MgZnSi2O6 (space group Cm) was studied in MACE-MPA-0 (machine-learned potential), where its volume per atom equals 10.9 Å3/atom.

Within DFT-PBEsol, 2H-SiC is found to have a volume per atom of 10.4 Å3/atom. In the lab, it shows a volume of 10.34 Å³/atom (diffraction).

Ga₄TeSe₂S (space group Cm) was studied in r2SCAN+D3(BJ), where its volume per atom equals 25.3 Å3/atom.

rock-salt PbTe (space group Fm3̄m) was studied in DFT-PBEsol, where its volume per atom equals 33.4 Å3/atom. In the lab, it shows a volume of 33.61 Å³/atom (298 K, diffraction).

InGa2Al3As5P (space group Cm) was studied in MACE-MPA-0+D3(BJ) (machine-learned potential), where its volume per atom equals 23.2 Å3/atom.

Within MS2, InGaPAs (space group Pmm2) is found to have a volume per atom of 24.2 Å3/atom.

rock-salt ZrN (space group Fm3̄m) was studied in PET-MAD-S 1.6 (machine-learned potential), where its volume per atom equals 12.2 Å3/atom. In experiments on it, the volume is 11.99 Å³/atom (diffraction).

AgInSe2 (space group P3m1) was studied in DFT-PBEsol, where its volume per atom equals 27.6 Å3/atom. Experiment gives AgInSe2 (I-42d) a volume of 27.00 Å³/atom (diffraction).

Zn₄S₃Te (space group Amm2) was studied in MACE-MPA-0 (machine-learned potential), where its volume per atom equals 22.4 Å3/atom.

Y2Re4Si2BC (space group C2/m) was studied in DFT-PBE, where its volume per atom equals 15.9 Å3/atom.

SnGe (space group P6₃mc) was studied in PET-MAD-S 1.6 (machine-learned potential), where its volume per atom equals 29.1 Å3/atom.

r-BN was studied in rev-vdW-DF2, where its volume per atom equals 8.9 Å3/atom. Experiment gives BN (F-43m) a volume of 5.91 Å³/atom (diffraction).

Within SevenNet-l3i5 (machine-learned potential), TiFeSb₄ (space group I422) is found to have a volume per atom of 20.3 Å3/atom.

NbVO₅ (space group Cm) was studied in DFT-r2SCAN, where its volume per atom equals 13.1 Å3/atom.

In2GaAlAs4 (space group Pmm2) was studied in DFT-PBE, where its volume per atom equals 26.5 Å3/atom.

Within DFT-r2SCAN, InSc₃O₆ (space group R3) is found to have a volume per atom of 12.0 Å3/atom.